DFT results

* dry ice (CO2): DFT (LDA) volume 12.2 Å³/atom; vs observed: volume 14.82 Å³/atom (150 K, diffraction)
* BeHgMgSe3 [Imm2]: PET-OMat-S (machine-learned potential) volume 24.6 Å³/atom
* β1-Cu3Al [Fm-3m]: rev-vdW-DF2 volume 12.3 Å³/atom
* AuCu4Sn [F-43m]: HSEsol volume 13.9 Å³/atom
* Sr2MnO3 [Immm], uniaxial strain ∥ [010]: -1%: DFT-HSE06 volume 14.7 Å³/atom
* MgSc2Pt2 [Immm]: AM05 volume 18.5 Å³/atom
* Sn2CuIn [P4/mmm]: DFT (LDA) volume 21.3 Å³/atom
* Pb2Sn2Se2STe [Cm], biaxially strained by +2% in the (001) plane: DFT-HSE06 volume 29.7 Å³/atom
* SnPbGe3Si3 [Pm], -1% biaxial strain in the (001) plane: DFT-PBEsol volume 24.5 Å³/atom
* CsOsF6 [R-3]: r2SCANh volume 17.8 Å³/atom
* In3Al2N3P2 [R3m]: HISS volume 16.7 Å³/atom
* CsAgLi2Sn2S4 [Cm]: DFT-r2SCAN volume 29.7 Å³/atom